{"formula": "C14H14N4O4", "sg": "P-1", "case": "+3% biaxial strain in the (100) plane", "experimental value": "unstrained C14H14N4O4 (P-1): volume = 9.93 Å³/atom (298 K, diffraction)", "xc": "PET-OMAD-S+D3(BJ) (machine-learned potential)", "cell volume per atom [Å3/atom]": 9}
{"formula": "trigonal B4P2NSb", "sg": "P3m1, No. 156", "xc": "PET-OMAD-S (machine-learned potential)", "cell volume per atom [Å3/atom]": 12}
{"formula": "PdCoNi4", "sg": "Pmmm", "xc": "DFT-r2SCAN", "cell volume per atom [Å3/atom]": 11}
{"formula": "WMo2Ru3", "sg": "P-6m2", "xc": "DFT-r2SCAN", "cell volume per atom [Å3/atom]": 15}